Calculated properties

| compound | space group | case | expt. | functional | remark | result |
|---|---|---|---|---|---|---|
| orthorhombic LiC | Immm | Li-site Ca, 1 in 16 | - | GGA-PBEsol | - | cell length a 3.623 angstrom; unit-cell edge length b 4.862 angstrom; avg. dopant–NN distance (7 neighbors) 2.525 angstrom; lattice volume change on a per-atom basis 3.956 % |
| rhombohedral Hf4N3 | R3m | (11-20)-oriented surface, 6.4 Å film | - | GGA-PBE | - | work function φ 3.56 eV |
| trigonal lead metaantimonate | P-31m | (11-20)-oriented surface, 10.8 Å film | - | SevenNet-l3i5 (machine-learned potential) | - | surface formation energy 0.90 J m-2 |
| monoclinic ordered Zr0.5Ti0.5H2 | C2/m | neutral interstitial C atom, 24-atom cell | - | LAK | - | mean density of states in a window of roughly ±0.4 eV centred on E_F 0.348 states/eV per atom |
| rhombohedral ordered Ge0.25Si0.75 | R-3m | neutral Ge-site vacancy, 32-atom cell | - | r²SCAN | - | mean density of states in a window of roughly ±0.4 eV centred on E_F 0.464 states/eV per atom |
| trigonal ordered Si0.5Ge0.5 | P3m1 | Si-site P, 1 in 18 | - | vdW-DF-cx | doubtful: it includes the strain energy of another functional's geometry | substitution energy 0.25 eV |
| rhombohedral VSiC2 | R3m | (11-20)-oriented surface, 9.3 Å film | - | GGA-PBE | - | calculated E_g 0.00 eV |
| Mg2SnSiO6 | Cc | - | - | DFT-LDA | doubtful | orientationally averaged effective hole mass (harmonic average) 3.402 mₑ |
| rhombohedral manganese monosulfide | R-3m | - | - | GGA-PBEsol | - | cell length a 3.576 angstrom; lattice parameter c 8.653 angstrom |
| triclinic ordered NbBr1.5Cl2.5 | P1 | - | - | PBE+D3(BJ) | - | average distance between each Br atom and its closest neighbour 2.464 angstrom |
| monoclinic InCu2LaO4 | C2/m | (010)-oriented surface, 5.5 Å film | - | GGA-PBE | - | surface formation energy 0.65 J m-2 |
| hexagonal ordered CaCl1.5Br0.5 | P-6m2 | (11-20)-oriented surface, 4.7 Å film | - | PBE+D3(BJ) | - | EA 1.79 eV |
| CuInO2 | P3m1 | (11-20) surface, 5.2 Å film | - | GGA-PBE | - | IP 4.65 eV |
| RbAuS | Cmcm | - | a = 6.639, b = 8.119, c = 6.596 Å (diffraction, on the paper's own axes) | GGA-PBEsol | - | cell length a 6.581 angstrom; unit-cell edge length b 8.128 angstrom; lattice parameter c 6.593 angstrom; density ρ 5.924 g/cm³; average nearest-neighbor distance 2.649 angstrom; shortest interatomic distance 2.303 angstrom |
| monoclinic CoIrSi2 | P21 | (001)-oriented surface, 13.7 Å film | - | GGA-PBEsol | - | average nearest-neighbor distance 2.345 angstrom; slab thickness between the outermost nuclei 12.06 angstrom; shortest interatomic distance 2.284 angstrom |
| tetragonal ordered Ba0.5Sr0.25Ca0.25SnO3 | I4/mmm | - | - | HSE06@PBE | - | calculated E_g 3.34 eV |